PBEsol run on trigonal hafnium niobium carbide HfNb8C8 [P-31m] finished: volume per atom = 11.8 A^3/atom
r2SCAN run on Na2AgSn [R3m] finished: total magnetic moment per atom = 0.00 Bohr magnetons per atom
r2SCAN run on triclinic As5 Sb3 Si4 Zn4 [P1] finished: ρ = 4.90 g cm⁻³, E_hull (compound itself excluded from the hull) = 41 meV/atom, cohesive energy = 3.07 eV per atom
r2SCAN run on tetragonal lithium neptunium oxide Li4NpO5 [I4/m] finished: max. atomic moment = 0.97 μ_B, magnetization = 0.00 T, min(E_non-FM) − EFM = -4 meV per magnetic atom
r2SCAN run on L21 CuAuZn2 finished: enthalpy of formation = -0.15 eV per atom
r2SCAN run on cubic Ac-Au-In compound AcAu2In [Fm-3m] finished: total magnetic moment per atom = 0.00 Bohr magnetons per atom
HSE06 run on rhombohedral Ge1 Pb1 S4 Sn2 [R3m] finished: calculated minimum vertical gap between the valence and conduction bands = 0.55 eV
r2SCAN+rVV10 run on SrCaSn [Pnma] finished: volume per atom = 34.5 A^3/atom; vs experiment: volume = 35.12 Å³/atom (diffraction)
a constant relaxation time in r2SCAN with spin-orbit coupling run on orthorhombic rubidium nickel sulfide Rb2Ni3S4 [Fmmm], temperature: 600, doping: 21 finished: Seebeck coefficient at 600 K and an electron concentration of 10²¹ cm⁻³ in the constant relaxation time approximation = -153 uV/K, p-type Seebeck coefficient S (CRTA, p = 10²¹ cm⁻³, T = 600 K) = 165 uV/K
r2SCAN, of the electrons alone, at long wavelengths run on tetragonal thallium cadmium selenide Tl2CdSe2 [I-42d] finished: refractive index anisotropy (Δn) = 0.063, refractive index = 3.225
r2SCAN run on tetragonal iridium beryllium silicide Ir3Be5Si [I4mm] finished: total magnetic moment per atom = 0.00 Bohr magnetons per atom
r2SCAN+rVV10 run on rhombohedral Ca1 F1 N1 Sr1 [R3m] finished: static dielectric constant = 17.6